KMnP2S7 [C2] was studied in PET-OMat-S (machine-learned potential), where its volume equals 25 Å³ per atom. Within DFT (r2SCAN), Rb5AgTe3 [P-62m] (at 1 gigapascals) is found to have a volume of 45 Å³ per atom. Within DFT (r2SCAN), NbWCr2N2 [P4/nmm] (-1.5% (100) biaxial strain) is found to have a volume of 11 Å³ per atom. Sc5In2N7 [I4/mmm] (-2% (110) biaxial strain) was studied in DFT (PBE), where its volume equals 12 Å³ per atom. Within DFT (r2SCAN), Sn3SeTe2 [C2/m] (+1.6% uniaxial strain along [010]) is found to have a volume of 31 Å³ per atom. Within PW91, PbSnSe2 [P4/mmm] is found to have a volume of 29 Å³ per atom. In the lab, Tl4PbI6 (Pbam) shows a volume of 39.36 Å³/atom (diffraction). Tl4PbI6 [Pbam] was studied in DFT (PBEsol), where its volume equals 38 Å³ per atom. Within DFT (PBEsol), ordered Ba0.5Ca0.5ZrO3 [Imm2] is found to have a volume of 14 Å³ per atom.